With PBEsol+DMFT, we obtain for tetragonal VTaSi [P4/nmm] (with the lattice vectors of HfTaSi) a largest lasting moment of a d shell in the paramagnet of 1.278 μB, a largest instantaneous moment of a d shell of 2.325 μB and a mass enhancement of the quasiparticles of 2.062.
Calculations on CaCu2SiSe2Te2 [C2] with GGA-PBEsol (remark: doubtful: it relaxed to a cell whose proportions differ from the given one's by over 8%) yield a formation energy of -0.50 eV per atom.
With HSE06 hybrid DFT, we obtain for cubic Sc2IrCu [Fm-3m] (+2.4% (110) biaxial strain) (remark: without LO-TO splitting) a highest zone-center phonon frequency of 275 cm⁻¹.
With r2SCAN meta-GGA, we obtain for orthorhombic Ni5Sn [Cmmm] a net magnetic moment of 0.34 μB per atom.
Calculations on tetragonal Ga3Al2As5 [I-4m2] with DSH yield a calculated band gap of 2.01 eV. When Al0.40Ga0.60As (alloy, F-43m) is measured, the band gap is 1.92 eV (film, 296 K, band-edge photoluminescence peak energy, composition by AES).
With r2SCAN meta-GGA, we obtain for NbPO5 [P4/nmm] (+1.6% biaxial strain in the (100) plane) a volume of 12.5 Å³ per atom. When unstrained NbPO5 (P4/n) is measured, the volume is 11.97 Å³/atom (298 K, diffraction).
With r2SCAN meta-GGA, we obtain for monoclinic Al3GaGeO8 [Cm] a mean distance from Ga to its 4 nearest neighbours of 1.943 Å and a mean distance from Al to its 4 nearest neighbours of 1.809 Å.
With GGA-PBEsol, we obtain for Zn3SnTe4 [I-42m] (remark: without LO-TO splitting) a highest zone-center phonon frequency of 185 cm⁻¹.
Calculations on hexagonal HgCdSSe [P6_3mc] with SCAN yield a formation energy of -0.43 eV per atom.
With WC, we obtain for Ir2Au [I4/mmm] a density of states within about 0.2 eV of the Fermi level of 1.063 states/eV per atom and a mean Fermi velocity of 3.716 10⁵ m/s.
With r2SCAN meta-GGA, we obtain for Ca4TeSF4 [C2/m] a volume of 19.7 Å³ per atom.
With GGA-PBEsol, we obtain for Mg4InGaSb2N8 [Pm] a longitudinal speed of sound in a polycrystal of 6.598 km/s, a transverse speed of sound in a polycrystal of 3.572 km/s and an elastic Debye temperature of 499.8 K.
With r2SCAN meta-GGA, we obtain for FeB-type TiSi [Pnma] a lattice constant a of 6.502 Å, a lattice constant b of 3.635 Å, a lattice constant c of 4.988 Å, a density of 4.279 g/cm³ and a mean distance to the nearest neighbour of 2.476 Å. Measurements on it find a = 6.55, b = 3.64, c = 4.99 Å (published cell of synthetic TiSi, on the paper's own axes) and a density of 4.21 g/cm³ (X-ray).
Calculations on triclinic PdO2F2 [P-1] with rVV10 (remark: doubtful) yield a hole mass (harmonic mean over directions) of 3.618 m_e.
Calculations on Pt2Co5NiGe4 [Fmm2] with r2SCAN meta-GGA (remark: doubtful) yield a highest zone-centre vibration of the computed cell of 328.1 cm⁻¹ and an energy of mixing from PtNi3Ge2 and PtCo3Ge2 in the P4mm structure of 0.710 meV/atom.
Calculations on rhombohedral Sn7Si [R3m] with r2SCAN meta-GGA yield a density of states within about 0.2 eV of the Fermi level of 0.044 states/eV per atom.